Calculated properties

When TaPdTe₅ (space group Cmcm, orthorhombic) is calculated with HSE12, the theoretical band gap is 0.00 eV. Experiment gives it a band gap of 0 eV (layered orthorhombic, metallic, no gap).
When TiRu3Al2 (space group P4/mmm) is calculated with HISS, the theoretical band gap is 0.00 eV.
We ran LDA on Ga₂Al (space group P4/mmm, tetragonal) and found that its theoretical band gap is 0.00 eV.
When the (100) facet of TaPd (space group P4/nmm, tetragonal) (8.2 Å film) is calculated with WC, the theoretical band gap is 0.00 eV.
When the (001) facet of NaInSi₂O₆ (space group C2/c, monoclinic) (10.3 Å film) is calculated with HISS, the theoretical band gap is 3.89 eV.
We ran HSE on ScCo₆Ge₄Si₂ (space group P6/mmm, hexagonal) and found that its theoretical band gap is 0.00 eV.
When the (001) facet of Hf₄TaN₄ (space group I4/m, tetragonal) (6.8 Å film) is calculated with r2SCAN+SOC, the theoretical band gap is 0.00 eV.
We ran LDA on a (110)-oriented film of Co₂Pt (about 7 Å thick ({100} on the underlying cubic axes), with Rh for the outermost Co) and found that its theoretical band gap is 0.00 eV.
When KNaAsH (space group P3m1, trigonal) is calculated with GGA-PBEsol, the theoretical band gap is 0.71 eV.
We ran r²SCAN on the (100) surface of FeCoPt (space group Imm2) (5.3 Å film) and found that its theoretical band gap is 0.00 eV.
When the (101) surface of Pt2Ni3Al5 (space group P4/mmm) (5.8 Å film) is calculated with HSE, the theoretical band gap is 0.00 eV.
We ran optB86b-vdW on the (100) surface of SrAu2Zn2 (space group I4/mmm) (4.2 Å film) and found that its theoretical band gap is 0.00 eV.
We ran HSE on TiIrPt (space group P6₃/mmc, hexagonal) and found that its theoretical band gap is 0.00 eV.
When a (11-20) film of LaAgPb (about 7 Å thick, with Mg for the outermost Ag) is calculated with HSE, the theoretical band gap is 0.00 eV.
We ran HSE on the (110) facet of Pb₂CdSeTe₂ (space group C2/m, monoclinic) (8.3 Å film) and found that its theoretical band gap is 1.77 eV.
We ran v2-sregTM on the (101̄0) facet of PdPtSb₂ (space group P3̄m1, trigonal) (7.1 Å film) and found that its theoretical band gap is 0.00 eV.
We ran HSE on In₃GaAs₂Sb₂ (space group C2/m, monoclinic) and found that its theoretical band gap is 0.00 eV.
We ran vdW-DF2 on SrCuBiS₃ (space group P2₁/m, monoclinic) and found that its theoretical band gap is 1.00 eV.
We ran vdW-DF3-opt2 on Hf₄AuZnC₂ (space group P6̄m2, hexagonal) and found that its theoretical band gap is 0.00 eV.
We ran SCAN+rVV10 on the (101) facet of scheelite-type LiBiF₄ (9.6 Å film) and found that its theoretical band gap is 5.31 eV.
We ran r²SCAN on the (100) facet of YTi₂Ir₂ (space group I4/mmm, tetragonal) (8.4 Å film) and found that its theoretical band gap is 0.00 eV.
We ran HSE on CaScTiPt₂ (space group I4̄m2, tetragonal) and found that its theoretical band gap is 0.00 eV.
When the (100) facet of NiPS (space group P2₁/c, monoclinic) (11.0 Å film) is calculated with HISS, the theoretical band gap is 0.00 eV.
We ran GGA-PBEsol on a (112̄0)-oriented film of Sc₄InAl (about 7 Å thick, with Ge for the outermost Al) and found that its theoretical band gap is 0.00 eV.
When the (100) facet of Ga₂AlSb₃ (space group Cmc2₁, orthorhombic) (6.5 Å film) is calculated with HSEsol, the theoretical band gap is 1.15 eV.
When the (112̄0) facet of MgCd₄Te₅ (space group R3m, rhombohedral) (9.2 Å film) is calculated with HSE, the theoretical band gap is 2.38 eV.
When a (001)-oriented film of Sc₃GeS₂ (about 11 Å thick ({110} on the underlying cubic axes), with Ga for the outermost Sc) is calculated with HSE12s, the theoretical band gap is 0.00 eV.
We ran r²SCAN on the (100) surface of Pt4Ni3Sn (space group I4/mmm) (3.9 Å film) and found that its theoretical band gap is 0.00 eV.
When Zn8S3O2SeTe2 (space group Pmm2) is calculated with HSE, the theoretical band gap is 0.00 eV.
We ran GGA-PBEsol on cristobalite-type germanium oxide (space group P4₁2₁2, tetragonal) and found that its theoretical band gap is 3.38 eV. When GeO2 (rutile, P42/mnm) is measured, the band gap is 4.68 eV.
We ran HSE on the (110) facet of KCuH₂ (space group C2/m, monoclinic) (4.2 Å film) and found that its theoretical band gap is 2.69 eV.
When the (001) surface of UB12 (space group Fm-3m) (11.1 Å film) is calculated with HISS, the theoretical band gap is 0.00 eV. Measurements on bulk UB12 (cubic UB12 type, Fm-3m) find a band gap of 0 eV (a metal, no gap).